compound & space group & case & theory & remark & incompressibility [GPa] & experiment \\
\hline
tellurium & P41, tetragonal & - & DFT (LDA) & - & 24 & Te (P3221): bulk modulus 19 GPa \\
Cs2TlRhCl6 & Fm-3m, cubic & - & PET-OMAD-S+D3(BJ) (machine-learned potential) & - & 28 & - \\
C18H16Cl2N4O2Te2 & P-1, triclinic & - & rVV10 & - & 13 & - \\
TiNi4Si5 & P4/mmm, tetragonal & - & PET-OMat-S (machine-learned potential) & - & 161 & - \\
CoPt6Cu5 & Immm, orthorhombic & - & PET-OMat-S (machine-learned potential) & - & 186 & - \\
BiSbTe & Pnma, orthorhombic & - & DFT (r2SCAN) & - & 21 & - \\
Ba2CoHgO4 & P2/m & - & DFT (PBEsol) & - & 52 & - \\
Hf2NiAl3 & R-3m & - & DFT (LDA) & - & 153 & - \\
CaLaRh4Ge4 & P4/mmm & - & MACE-MPA-0 (machine-learned potential) & - & 89 & - \\
Mn4Fe & I4/m & - & MEAM (force field) & doubtful: it relaxed to a cell whose proportions differ from the given one's by over 8% & 142 & - \\
CsZn4Bi2As & P4/mmm & - & PET-OMat-S (machine-learned potential) & doubtful: the cell is unstable against strain in DFT & 25 & - \\
La3RuPb & Pm-3m, cubic & on the lattice of La3RuSn & DFT (r2SCAN) & - & 57 & - \\
MgAl2Nb6C3 & Cc, monoclinic & - & PET-MAD-S 1.6 (machine-learned potential) & - & 157 & - \\
Zn5S2SeTe2 & Cm, monoclinic & - & Stillinger-Weber (force field) & - & 87 & - \\
Ba2AlSiP & P21/m, monoclinic & - & PET-OMat-S (machine-learned potential) & - & 27 & - \\
TiNi7 & P-6m2 & - & DFT (PBEsol) & - & 221 & - \\